{"compound": "B2 GaRu", "space_group": "Pm-3m", "method": "DFT (PBEsol)", "remark": "without LO-TO splitting", "top optical phonon [cm-1]": 223}
{"compound": "sphalerite (zinc sulfide)", "method": "DFT (PBE)", "calculated band gap [eV]": 2.01, "observed": "band gap 3.7 eV (295 K, optical transmission)"}
{"compound": "zincite (zinc oxide)", "system": "-1.5% isotropic strain within the (0001) plane", "method": "PET-MAD-S 1.6 (machine-learned potential)", "volume [Å³/atom]": 11.6, "observed": "unstrained ZnO (P63mc): volume 11.80 Å³/atom (diffraction)"}
{"compound": "antifluorite Rb2S", "space_group": "Fm-3m", "system": "at 4 GPa", "method": "hybrid DFT (HSE06)", "calculated band gap [eV]": 3.42}
{"compound": "NiS", "space_group": "P63/mmc", "system": "on the lattice of NiSe", "method": "DFT (PBEsol)", "mean distance to the nearest neighbour [Å]": 2.463, "mean distance from the S site to its 6 nearest neighbours [Å]": 2.463}
{"compound": "CsCl-type LiAg", "space_group": "Pm-3m", "method": "DFT (PBEsol)", "phonon-limited resistivity at 300 K [μΩ cm]": 7.3}
{"compound": "rock salt zirconium carbide", "system": "uniaxial strain ∥ [110]: +3%", "method": "DFT (PBEsol)", "density [g/cm³]": 6.624, "mean distance to the nearest neighbour [Å]": 2.323, "shortest distance from Zr to its first shell of neighbours [Å]": 2.323, "longest distance from Zr to its first shell of neighbours [Å]": 2.361, "mean transverse strain [%]": -0.624, "observed": "unstrained ZrC (cubic, Fm-3m): density 6.73 g/cm³ (293 K)"}
{"compound": "LiCu2Ge", "space_group": "Fm-3m", "method": "AM05", "volume [Å³/atom]": 12.4, "observed": "volume 12.78 Å³/atom (diffraction)"}
{"compound": "Mg3Sn2S2", "space_group": "R-3m", "method": "DFT (PBEsol)", "energy of formation [eV/atom]": -0.38}
{"compound": "LaYNb2O8", "space_group": "C2", "method": "DFT (PBE)", "remark": "doubtful: it includes the strain energy of another functional's geometry", "energy of mixing from LaNbO4 and YNbO4 in the C2/c structure [meV/atom]": 11.34}
{"compound": "wurtzite ZnTe", "space_group": "P63mc", "system": "+1.6% uniaxial strain along [0001]", "method": "bond-order (force field)", "volume [Å³/atom]": 27.6, "observed": "unstrained ZnTe (P63mc): volume 27.59 Å³/atom (diffraction)"}
{"compound": "zinc blende aluminum phosphide", "space_group": "F-43m", "method": "PBEsol on HSE06 bands+SOC", "electron mobility at 300 K (mean over directions) [cm²/(V s)]": 523.0, "electron mobility at 300 K (in the strained plane, on average) [cm²/(V s)]": 523.0, "electron mobility at 300 K (normal to the strained plane) [cm²/(V s)]": 523.0, "hole mobility at 300 K (mean over directions) [cm²/(V s)]": 96.25, "hole mobility at 300 K (in the strained plane, on average) [cm²/(V s)]": 96.25, "hole mobility at 300 K (normal to the strained plane) [cm²/(V s)]": 96.25, "observed": "electron mobility 80 cm²/(V s) (zincblende, 300 K, intrinsic)"}
{"compound": "TlSe-type thallium indium ditelluride", "space_group": "I4/mcm", "system": "cell parameters taken from TlInSe2", "method": "hybrid DFT (HSE06)", "calculated smallest direct gap [eV]": 0.544}
{"compound": "GaAl2P3", "space_group": "P3m1", "method": "hybrid DFT (HSE06)", "calculated smallest direct gap [eV]": 3.033}
{"compound": "alpha-calcium", "method": "DFT (PBEsol)", "Poisson's ratio (Hill average)": 0.300, "longitudinal speed of sound in a polycrystal [km/s]": 4.213, "transverse speed of sound in a polycrystal [km/s]": 2.253, "elastic Debye temperature [K]": 218.0, "observed": "Poisson's ratio 0.31 (fcc, polycrystal), longitudinal speed of sound 4180 m/s, or 4.18 km/s (α (Cu type, fcc)), transverse speed of sound 2210 m/s (α (Cu type, fcc)), Debye temperature 230 K (fcc, 298 K, calorimetric)"}
{"compound": "IrPtNiAl3", "space_group": "P4mm", "method": "DFT (PBE)", "volume [Å³/atom]": 13.6}